BaSrAgCuO4 in Pmmm, +1.2% shear deformation between [100] and [001]
functional: DFT (PBEsol)
calculated band gap: 0.00 eV

NaIrS2 in P-3m1
functional: vdW-DF-cx
elastic Debye temperature: 319.6 K

monoclinic Ga2Se3, uniaxial strain ε = -0.5% along [010]
functional: HSE06 hybrid DFT
lattice constant a: 6.746 Å
lattice constant b: 11.79 Å
lattice constant c: 6.706 Å
density: 4.947 g/cm³
mean distance to the nearest neighbour: 2.385 Å
shortest distance from Ga to its first shell of neighbours: 2.336 Å
measured: Ga2Se3 (Cc): a = 6.661, b = 11.652, c = 6.649 Å (X-ray powder diffraction, on the paper's own axes)

CaCo2As2 in I4/mmm, fixed YCo2As2 cell
functional: HSE06 hybrid DFT
calculated band gap: 0.00 eV

Hg2Zn2S3Te in R3m
functional: DFT (PBEsol)
formation energy: -0.38 eV/atom

Ni5In2 in Cccm, (001) biaxial strain, ε_∥ = +3%, ε_⊥ = 0
functional: r2SCAN meta-GGA
density of states within about 0.4 eV of the Fermi level: 1.048 states/eV per atom
mean in-plane stress, positive in tension: 9.043 GPa

YAgPb in P63/mmc
functional: HSE12s+SOC
density of states within about 0.2 eV of the Fermi level: 0.294 states/eV per atom

LiNbO3-type ZnTiO3 in R3c
functional: revTPSS
calculated smallest direct gap: 3.091 eV
measured: ZnTiO3 (R-3): band gap 3.06 eV

Ni3In2Bi in P6/mmm
functional: r2SCAN meta-GGA
volume: 17.7 Å³/atom

Pt5Cu in P4/mmm
functional: DFT-LDA
remark: doubtful: it includes the strain energy of another functional's geometry
formation energy: -0.02 eV/atom

Heusler TiFe2Ga, (001) plane strained biaxially by -0.75%
functional: r2SCAN meta-GGA
remark: doubtful
volume: 13.3 Å³/atom
measured: unstrained TiFe2Ga (Fm-3m): volume 12.54 Å³/atom (diffraction)

ordered Mg0.25Cd0.75S in R-3m
functional: DFT (PBEsol)
elastic constant C33: 133.5 GPa
elastic constant C44: 42.03 GPa
Poisson's ratio (Hill average): 0.290
longitudinal speed of sound in a polycrystal: 5.090 km/s
transverse speed of sound in a polycrystal: 2.771 km/s
elastic Debye temperature: 343.7 K

HfGeO4 in I-4m2
functional: SevenNet-l3i5+D3(BJ) (machine-learned potential)
lowest optical phonon at the zone centre (negative if imaginary): 131.2 cm⁻¹

Cd2Zn2Se3Te in C2
functional: HSE06 hybrid DFT
calculated smallest direct gap: 1.814 eV

K2NaTa3O9 in P-3m1
functional: HSE06 hybrid DFT
lattice constant a: 5.619 Å
lattice constant c: 6.878 Å
density: 6.958 g/cm³
mean distance to the nearest neighbour: 2.149 Å
shortest distance from Ta to its first shell of neighbours: 1.983 Å
longest distance from Ta to its first shell of neighbours: 1.989 Å

ZrNiCuIn in F-43m
functional: HSE06 hybrid DFT
remark: doubtful: it includes the strain energy of another functional's geometry
formation energy: -0.42 eV/atom

Ta in Im-3m, +1.12% shear strain between [001] and [110]
functional: r2SCAN meta-GGA
mean distance to the nearest neighbour: 2.847 Å
shortest distance from Ta to its first shell of neighbours: 2.847 Å
longest distance from Ta to its first shell of neighbours: 2.877 Å

Nb8Pb in I4/mmm
functional: r²SCAN+SOC
volume: 18.7 Å³/atom

CsScMnBr6 in P312
functional: r2SCAN meta-GGA
magnetic moment: 0.56 μB/atom

Pb2Hf7O16 in R-3
functional: HSE06+BSE
binding energy of the lowest direct exciton: 0.414 eV
energy of the lowest bright exciton: 4.474 eV
refractive index at 589 nm with excitons: 2.327

Sc5RhAu4 in P4/mmm
functional: HSE06 hybrid DFT
density of states within about 0.2 eV of the Fermi level: 0.402 states/eV per atom

SrAuSe2 in C2/m
functional: HSE06 hybrid DFT
formation energy: -1.14 eV/atom

C6H16CoN10O8 in P-1
functional: rVV10
magnetic moment: 0.07 μB/atom

S in Cmcm, at 1.5 GPa
functional: TASK
electron effective mass: 0.36 m_e

orthorhombic BeSiN2 in Pna21, (010) plane strained biaxially by -1%
functional: DFT-LDA
electron effective mass: 0.47 m_e

W2ZrS5Te in Cm
functional: r²SCAN+rVV10
remark: doubtful
electron effective mass: 2.36 m_e

TaCo4Al5 in P4/mmm, (001) plane strained biaxially by +0.5%
functional: r2SCAN meta-GGA
lattice constant a: 2.842 Å
lattice constant c: 15.30 Å
density: 7.411 g/cm³
mean distance to the nearest neighbour: 2.490 Å
shortest distance from Al to its first shell of neighbours: 2.448 Å
longest distance from Al to its first shell of neighbours: 2.458 Å

Pd2Co3Pt2Ni in I-4m2, (100) plane strained biaxially by +1.5%
functional: r2SCAN meta-GGA
remark: doubtful
energy relative to the unstrained cell: 1.773 meV/atom

WRhNi2 in I4/mmm
functional: HSE06 hybrid DFT
density of states within about 0.2 eV of the Fermi level: 0.462 states/eV per atom
mean Fermi velocity: 4.879 10⁵ m/s

Cs2NpI6 in Fm-3m
functional: PBEsol+SOC
magnetic moment: 0.30 μB/atom

RbNaZnS2 in C2/c
functional: AM05
electron effective mass: 0.26 m_e

W4Ni in I4/m, (001) biaxial strain, ε_∥ = -3%, ε_⊥ = 0
functional: DFT (PBEsol)
density of states within about 0.2 eV of the Fermi level: 0.790 states/eV per atom
energy relative to the unstrained cell: 56.76 meV/atom
mean in-plane stress, positive in tension: -21.87 GPa